AbA/CaC/AbA-stacked 3-layer WSe2, planes listed from the bottom, A/B/C for anions, doped via symmetric top and back gates, Fermi-Dirac smearing of 300 K, atomic coordinates frozen
functional: rev-vdW-DF2
remark: not checked against measurements
fraction of holes in layer 1 from the bottom at p = 3×10¹³ cm⁻²: 0.28
fraction of holes in layer 2 from the bottom at p = 3×10¹³ cm⁻²: 0.43
fraction of holes in layer 3 from the bottom at p = 3×10¹³ cm⁻²: 0.28
fraction of holes in layer 1 from the bottom at p = 1×10¹³ cm⁻²: 0.23
fraction of holes in layer 2 from the bottom at p = 1×10¹³ cm⁻²: 0.53
fraction of holes in layer 3 from the bottom at p = 1×10¹³ cm⁻²: 0.23

amorphous indium gallium zinc oxide with an atomic ratio of In:Ga:Zn = 1:1:4, metal with a share of the trapped electrons at an O vacancy holding one H (charge -1; with two electrons trapped on metals)
functional: LAK ΔSCF on r²SCAN geometries
remark: not checked against measurements; a learned potential made the glass; without the cell's charged background, about 0.2 eV higher per unit of positive charge; most sites may ionize in a larger cell; some sites include a lasting rearrangement of the glass; most sites are probably less stable than at charge +1
In 3d XPS binding-energy shift from the element's average in the defect-free film (mean over 8 In-occupied sites): -0.50 eV
ΔEB(In 3d) relative to the In average in the defect-free film (minimum of 8 In sites): -0.97 eV
In 3d core-level shift (CLS) from the mean In 3d BE of the defect-free film, maximum across the 8 sites that are In: -0.01 eV
Zn 2p XPS binding-energy shift from the element's average in the defect-free film (mean over 10 Zn-occupied sites): -0.04 eV
ΔEB(Zn 2p) relative to the Zn average in the defect-free film (minimum of 10 Zn sites): -0.34 eV
Zn 2p core-level shift (CLS) from the mean Zn 2p BE of the defect-free film, maximum across the 10 sites that are Zn: 0.37 eV

initially adsorbate-free p(2×2) asymmetric-dimer Si(100) slab with F added at an areal density of 13.5 nm⁻², one impact of a neutral 25 eV Ar atom, incident along the normal, on a line that passes 0.72 Å from F 1.0 Å above the top and 1.81 Å from Si 0.2 Å below the top, slab at 0 K, at the moment of the greatest force on the projectile
functional: r²SCAN molecular dynamics
remark: one trajectory, not a mean
force acting on the projectile: 26.9 eV/Å
distance from the impinging particle to its closest fluorine neighbor: 1.58 Å
instantaneous penetration depth of the projectile from the topmost host atom (negative above it): -2.09 Å
kinetic energy (KE) of the impinging particle: 12.90 eV

La3Al [Pm-3m]
functional: r²SCAN
remark: the lattice has imaginary phonons at 295 K in one or more functionals
lattice parameter a: 4.988 Å
lab value: a = 5.053 Å (single crystal, 100 K, single-crystal X-ray diffraction)

N* on Ir(111) with 7.8 pre-adsorbed NH* per nm², surface cell area 1.03 nm²
functional: r²SCAN+rVV10//rev-vdW-DF2
remark: the same calculation in rev-vdW-DF2 missed its lab check on clean surfaces
formation energy ΔEf with respect to gaseous NH3 and H2: 1.48 eV
ΔΔE_ads vs. clean surface (positive = weaker binding): 0.96 eV

CaSi [Cmcm], Ca_Si
functional: PBEsol + dilute-defect thermodynamics with r²SCAN vibrations
remark: not checked against measurements
log10 of the equilibrium defect concentration per lattice site at 400 °C in the stoichiometric crystal: -24.5
log₁₀ of the thermal-equilibrium defect concentration per lattice site at 400 °C for an 0.2 at.% Ca excess: -6.7
log₁₀ of the thermal-equilibrium defect concentration per lattice site at 400 °C for an 0.2 at.% Si excess: -34.6

amorphous indium gallium zinc oxide with an atomic ratio of In:Ga:Zn = 10:1:1, Zn atom (bonded to 5 O at 1.94 to 2.30 Å), defect-free quenched configuration #3
functional: LAK on r²SCAN geometries
remark: such values missed their lab check; a learned potential made the glass
⁶⁷Zn quadrupolar coupling constant C_Q: 17.8 MHz

t-HfO2 (112) slab in vacuum (P42/nmc, 8 cation layers), indices for (a, b, c) = (3.6, 3.6, 5.2) Å, substitutional NH on O sites, 3 per 36 Å² on each side
functional: r²SCAN+rVV10
remark: the same calculation in HSE06 missed its lab check; sensitive to the arrangement of H; the k-mesh can miss a band edge
ionisation potential from the bulk valence band maximum averaged over the two faces: 5.51 eV

amorphous In-Ga oxide (In:Ga = 1:1), O atom (bonded to 2 In and 2 Ga; 3.06 Å from the defect) at an O vacancy holding one H (charge -1; as H on metal; the missing O was bonded to 1 In and 2 Ga; nearest metals In at 1.5 Å, Ga at 1.7 Å, Ga at 2.7 Å, Ga at 3.5 Å and In at 3.7 Å)
functional: HSE06 on r²SCAN geometries
remark: such values missed their lab check; a learned potential made the glass; metals trap two of the electrons, and in HSE06 such forms are almost never as stable as charge +1
nuclear quadrupole coupling constant C_Q of ¹⁷O: -2.57 MHz

amorphous gallium-zinc oxide (5:1 Ga:Zn), 12 non-hydroxyl O atoms (those within 4 Å of the defect) at interstitial H (charge -1; as a hydroxyl; nearest metals Zn at 2.4 Å, Ga at 2.4 Å, Ga at 2.9 Å, Ga at 3.1 Å and Ga at 3.6 Å)
functional: r²SCAN
remark: not checked against measurements; a learned potential made the glass; metals trap two of the electrons, and in HSE06 such forms are almost never as stable as charge +1; includes a lasting rearrangement of the glass; without the cell's charged background, about 0.2 eV higher per unit of positive charge
site-averaged initial-state O 1s CLBE shift relative to the same sites without the defect: -0.01 eV

amorphous indium-zinc oxide (1:1 In:Zn), Zn atom (bonded to 4 O; 1.72 Å from the defect) at an O vacancy (charge 0; the missing O was bonded to 1 In and 3 Zn; nearest metals Zn at 1.5 Å, Zn at 1.7 Å, Zn at 1.7 Å, Zn at 2.7 Å and In at 3.0 Å)
functional: r²SCAN
remark: not checked against measurements; a learned potential made the glass; it may ionize in a larger cell; includes a lasting rearrangement of the glass; with the core hole its sign may differ
initial-state Zn 1s core-level shift (CLS) from the mean Zn binding energy in the defect-free film: 0.38 eV
initial-state Zn 1s core-level binding energy shift relative to the same atom in the defect-free structure: 0.36 eV

gaseous Al(PH3), name: (phosphine)aluminium
functional: ωB97X-D3(BJ)
Hirshfeld atomic charge of Al: -0.10 e
Hirshfeld charge on PH3: 0.10 e
Hirshfeld spin on Al: 0.76
Hirshfeld spin population (Nα − Nβ) of the phosphine moiety: 0.24

Ge_2Si≡Ge• near SiO2 on relaxed Si0.25Ge0.75(001), 0.5 Å into the Si0.25Ge0.75 from interface 2, Fermi level at the VBM of Si0.25Ge0.75, against H2 molecules
functional: HISS
remark: one site in one model; not checked against measurements
E_f from the H-passivated site, q = +1: 1.32 eV
E_f from the H-passivated site, q = 0: 1.00 eV
E_f from the H-passivated site, q = -1: 1.63 eV

Ru(acac)3* → Ru(acac)2* + acac* on Ru(10-15), acac: acetylacetonate
functional: r²SCAN+rVV10//rev-vdW-DF2
remark: this method puts whole depositions too far uphill
reaction energy for separately adsorbed reactants and products: -1.66 eV

clean Co(0001), tetrakis(dimethylamido)hafnium adsorbed on a full inhibitor layer of 3-hexyne (bound by hexyne → C6H9* + ½ H2; 3.4 per nm²), less one molecule per cell,, 1.47 nm² supercell
functional: transition-state theory on r²SCAN+rVV10
remark: not checked against measurements; with estimated vibrations
Ea(molecular desorption, 250 °C) in the Arrhenius rate law: 0.78 eV
log10 of the pre-exponential for desorption of the adsorbed molecule without reaction, in s⁻¹, at 250 °C: 19.1
common logarithm of k_des in s⁻¹ for the molecularly adsorbed species leaving intact at 150 °C: 9.8
common logarithm of k_des in s⁻¹ for the molecularly adsorbed species leaving intact at 250 °C: 11.6
common logarithm of k_des in s⁻¹ for the molecularly adsorbed species leaving intact at 350 °C: 12.8

bixbyite In2O3 [Ia-3], Ni on In's site, S6-symmetric In site, charge +1
functional: r²SCAN
on-site spring constant k_min of nickel in the most compliant direction: 24.0 eV/Å²
on-site force constant of Ni along the intermediate principal axis: 25.8 eV/Å²
maximum principal value of the onsite force-constant tensor Φii of the nickel atom: 25.8 eV/Å²

amorphous Al2O3 with 7.2 OH per nm², H2 adsorbed on a full inhibitor layer of chlorotrimethylsilane (bound by SiMe3Cl + H* → SiC3H9* + HCl; 2.7 per nm²), 1.11 nm² cell
functional: optB88-vdW//r²SCAN+rVV10
remark: r2SCAN+rVV10 missed its lab check on layers' densities and losses; one patch of a glass that a learned potential made; the slab has a lower form
energy change on adsorption of the intact molecule (negative if bound): -0.10 eV

gas-phase dissociation SiMe3(NCO) → SiMe2(NCO) + CH3
functional: CCSD(T)//ωB97X-D3(BJ)
remark: not checked against measurements
BDE(0 K): 3.99 eV

otherwise clean Si(001)-2×1, with one P atom just under the site, reaction H* + H* → H2(g) (recombinative desorption) at neighbouring atoms of two dimers in one row (Si-H and Si-H), 2.36 nm² cell
functional: r²SCAN+rVV10
remark: not checked against measurements; a bare dimer is flat rather than buckled in some state; includes a rearrangement after desorption
product desorption energy: -0.17 eV

O2 molecule at an interstitial site in amorphous InGaZnO with an In:Ga:Zn ratio of 5:1:6, void-adjacent site where it sits as triplet O2 in charge state 0, neither O bonded to a metal
functional: r²SCAN
remark: a learned potential made the glass; not checked against measurements, and a related check on crystals missed; one site in one model; includes a lasting rearrangement of the glass
effective U of the defect: 0.10 eV

Sr + Os system (two neutral atoms in free space), collision: head-on, energy: CM frame, electronic state: lowest found
functional: scalar-relativistic MP2
remark: not checked against measurements
r_min(E = 300 eV): 0.941 Å
r_min(E = 1000 eV): 0.702 Å

Te + Os system (two neutral atoms in free space), lowest electronic state found, relative to the separated-atom limit
functional: scalar-relativistic PBE0
remark: not checked against measurements; lacks spin-orbit coupling, which matters here
interaction energy ΔE_int at 1.2 Å: 130.1 eV
interaction energy ΔE_int at 1.3 Å: 84.78 eV
interaction energy ΔE_int at 1.4 Å: 54.16 eV
interaction energy ΔE_int at 1.5 Å: 33.69 eV
interaction energy ΔE_int at 1.6 Å: 20.29 eV
interaction energy ΔE_int at 1.8 Å: 5.918 eV

molecule of H2 occupying an interstice in an amorphous oxide of In and Zn in the atomic ratio 1:3, averaged over sites lining the voids
functional: DD-PBE0
remark: a learned potential made the glass; not checked against measurements
lowest single-step barrier for H2 → M–H + OH (q = 0): 0.38 eV
lowest single-hop migration barrier of H2 in charge state 0: 0.88 eV

OSiO surface species on a NbSi2(10-12) slab with silicon termination
functional: rev-vdW-DF2
minimum bond length from adsorbed-species oxygen to surface silicon: 1.73 Å
minimum bond length from adsorbed-species oxygen to surface niobium: 2.33 Å
minimum Si-Si bond length between adsorbate and surface: 2.92 Å
minimum bond length from adsorbed-species silicon to surface niobium: 3.08 Å
maximum O–Si bond distance in the adsorbate: 1.76 Å

N2 on Se's site in free-standing monolayer 2H-MoSe2
functional: rev-vdW-DF2
remark: the same atoms are lower as another defect; a lower bound, as the guest's own compounds aren't counted; not checked against measurements
neutral dopant formation energy in Mo-rich conditions with N2(g) as the N reference: 1.98 eV
neutral dopant formation energy in Se-rich conditions with N2(g) as the N reference: 2.90 eV

w-AlN with 6.25% O on the anion sublattice and 2.08% compensating vacancies on the cation sublattice, (0001)-oriented layer strained -1% along both in-plane axes, Al47N45O3 cell
functional: LDA
remark: the same calculation in r2SCAN+rVV10 missed its lab check
kt²: 6.1 %

solid AlF3 [R-3c], etch reaction AlF3(s) + Hacnac(g) → AlF2(acnac)(g) + HF(g) (acnac = 4-iminopent-2-en-2-olate)
functional: ωB97M-V//r²SCAN+rVV10
remark: only r2SCAN+rVV10 has a lab check's verdict
overall ΔE per removed atom: 2.18 eV

TaSi2 [P6222], diffusion of interstitial Mo
functional: r²SCAN
Q_Bader(Mo), lowest-energy state: -1.12 e
magnetic moment of Mo in the lowest-energy state: 0.0 Bohr magnetons
ground-state relaxation volume: 25.9 Å³
shortest Mo-Si distance in the lowest-energy state: 2.24 Å
shortest Mo-Ta distance in the lowest-energy state: 2.62 Å

amorphous indium gallium zinc oxide with an atomic ratio of In:Ga:Zn = 3:1:1, Zn atom (neighbours O at 1.89, 1.95 and 1.99 Å; H at 1.76 Å; nearest metal Zn at 2.77 Å; 1.76 Å from the defect) at an O vacancy holding one H (charge -1; as H on metal; the missing O was bonded to 2 In and 1 Zn; nearest metals In at 1.6 Å, In at 2.1 Å, In at 2.2 Å, Zn at 2.6 Å and Zn at 3.1 Å)
functional: HSE06 on r²SCAN geometries
remark: such values missed their lab check; a learned potential made the glass; it may ionize in a larger cell; metals trap two of the electrons, and in HSE06 such forms are almost never as stable as charge +1
⁶⁷Zn quadrupolar coupling constant C_Q: -25.3 MHz
EFG tensor asymmetry: 0.79

an isolated pair of neutral Li and Si atoms, lowest electronic state found, relative to the separate atoms
functional: scalar-relativistic CCSD(T)
remark: not checked against measurements
interaction energy ΔE_int at 0.25 Å: 697.1 eV
interaction energy ΔE_int at 0.3 Å: 500.6 eV
interaction energy ΔE_int at 0.35 Å: 371.5 eV
interaction energy ΔE_int at 0.4 Å: 277.1 eV
interaction energy ΔE_int at 0.45 Å: 207.5 eV
interaction energy ΔE_int at 0.5 Å: 156.2 eV

single ruthenium adatom on Cu(100) whose surface layer is a quarter Al
functional: transition-state theory on RPBE with r²SCAN+rVV10's prefactor
remark: not checked against measurements; a lower route may have been missed; the added element's arrangement is assumed; the prefactor is assumed, and may be tenfold off
single-path rate of place exchange between adatom and surface atom at 25 °C: 15 s⁻¹
single-path rate of place exchange between adatom and surface atom at 100 °C: 2800 s⁻¹
single-path rate of place exchange between adatom and surface atom at 250 °C: 1.1e+06 s⁻¹
single-path rate of place exchange between adatom and surface atom at 400 °C: 3.1e+07 s⁻¹

polar orthorhombic (Pca21) ZrO2 with Mg on 3.12% of the cation sites and compensating vacancies on 1.56% of the O sites, epitaxial constraint: polar phase (001), biaxial strain +2%, orientation of lowest energy for this phase, 1 SQS, Zr31MgO63
functional: r²SCAN+rVV10
remark: not checked against measurements
relative energy with respect to the ferroelectric Pca2_1 film: -13.5 meV per formula unit